When monoclinic ScV2O6 (No. 8) is calculated with r2SCAN+U, the volume per atom is 13.4 Å^3/atom. When tetragonal Sr2CaAg3Bi4 (No. 115) is calculated with r2SCAN+rVV10, the volume per atom is 29.6 Å^3/atom. When tetragonal NbMn2Al5 (No. 139) is calculated with r2SCAN, the volume per atom is 14.5 Å^3/atom. We ran r2SCAN+rVV10 on C17H17N3O (P21) and found that its volume per atom is 8.8 Å^3/atom. When orthorhombic Ho2PdGe6 (No. 38) is calculated with r2SCAN, the volume per atom is 19.7 Å^3/atom. We ran r2SCAN on Sc2ZrSe4 (C2/m) and found that its volume per atom is 23.4 Å^3/atom. When tetragonal BaSc2Bi2S (No. 123) is calculated with r2SCAN+rVV10, the volume per atom is 28.8 Å^3/atom. We ran r2SCAN+U+rVV10 on monoclinic CoO2 (No. 12) and found that its volume per atom is 9.9 Å^3/atom. Experiment gives CoO2 (Cm) a volume of 10.12 Å³/atom (diffraction). We ran r2SCAN on tetragonal Os3AlSi2 (No. 123) and found that its volume per atom is 12.9 Å^3/atom. We ran r2SCAN+rVV10 on ZrNbTe4 (C2/m) and found that its volume per atom is 28.8 Å^3/atom. When monoclinic SrNiPuO6 (No. 15) is calculated with r2SCAN+U, the volume per atom is 14.2 Å^3/atom. We ran r2SCAN+rVV10 on tetragonal SrRhSn (No. 129) and found that its volume per atom is 25.4 Å^3/atom. We ran r2SCAN+rVV10 on rhombohedral CsNaBa2I6 (No. 146) and found that its volume per atom is 50.7 Å^3/atom. When orthorhombic Ag2PuF6 (No. 71) is calculated with r2SCAN+U, the volume per atom is 15.0 Å^3/atom. We ran r2SCAN on Ti6CSb (R-3) and found that its volume per atom is 16.2 Å^3/atom. When hexagonal Sc2CoAl3 (No. 194) is calculated with r2SCAN, the volume per atom is 16.5 Å^3/atom. We ran r2SCAN+rVV10 on orthorhombic PbO (No. 63) and found that its volume per atom is 19.1 Å^3/atom. Measurements on PbO (P4/nmm) find a volume of 19.67 Å³/atom (182 K, diffraction). When tetragonal VFe3Ni12 (No. 123) is calculated with r2SCAN, the volume per atom is 10.9 Å^3/atom. We ran r2SCAN+rVV10 on RbAgSbCl6 (P312) and found that its volume per atom is 31.4 Å^3/atom. When trigonal NaCaCrCl6 (No. 163) is calculated with r2SCAN+U+rVV10, the volume per atom is 24.2 Å^3/atom. When rhombohedral Ba2Pt6GaGe (No. 166) is calculated with r2SCAN, the volume per atom is 21.9 Å^3/atom. We ran r2SCAN+rVV10 on monoclinic Na3YI6 (No. 5) and found that its volume per atom is 37.4 Å^3/atom. We ran r2SCAN on tetragonal K4CaUSi4O14 (No. 118) and found that its volume per atom is 15.3 Å^3/atom. We ran r2SCAN on Li2Sc2PdPtAl2 (P-4m2) and found that its volume per atom is 15.9 Å^3/atom.